trigonal Al$_3$GaN$_4$ (space group P3m1), neutral Al vacancy (site 3 of 3), 32 atoms/cell by SCAN => total spin moment m$_s$ of the cell 2.999 μB, largest single-site spin moment (m$_{max}$) 0.565 μB
orthorhombic Sr$_2$CdO$_3$ (space group Immm) by HSE06 => calculated width of the largest electronic gap close to E$_F$ 3.238 eV, calculated occupied-unoccupied gap 3.238 eV
monoclinic CaFeOSe (space group P2$_1$), neutral Se vacancy, 32 atoms/cell by HISS => calculated width of the largest electronic gap close to E$_F$ 2.287 eV, calculated occupied-unoccupied gap 2.287 eV, total spin moment m$_s$ of the cell 0.000 μB, largest single-site spin moment (m$_{max}$) 3.402 μB; vs measured: CaFeOSe (Pnma): optical gap = 1.83 eV (taking the gap as indirect, at room temperature, by optical absorption, on a single crystal)
InGa2N2As (space group P3m1), neutral N-on-As antisite (site 1 of 2), 48-atom cell by r²SCAN => mean radial displacement of the defect's first coordination shell (positive outward) -0.319 Å, largest atomic shift in the host crystal 0.554 Å
α-Mg$_2$C$_3$ by DD-r2SCANH => calculated width of the largest electronic gap close to E$_F$ 3.054 eV, calculated occupied-unoccupied gap 3.054 eV
triclinic TaW (space group P$\bar{1}$), neutral W vacancy (site 4 of 4), 32 atoms/cell by PBEsol => density of electronic states g(E) within roughly 0.4 eV on either side of the Fermi level 0.805 states/eV per atom
tetragonal HfTi$_5$Nb$_2$N$_8$ (space group I4/mmm), neutral N vacancy (next to 1 Hf, 2 Nb and 3 Ti), 32 atoms/cell by PBEsol => density of electronic states g(E) within roughly 0.4 eV on either side of the Fermi level 0.446 states/eV per atom
Ba$_2$OHI, (100)-oriented slab, approximately 12 Å thick, indexed in the ordered unit cell, with Ca on the outermost Ba sites by sX-LDA => calculated lowest direct band-gap energy E$_{dir}$ 3.945 eV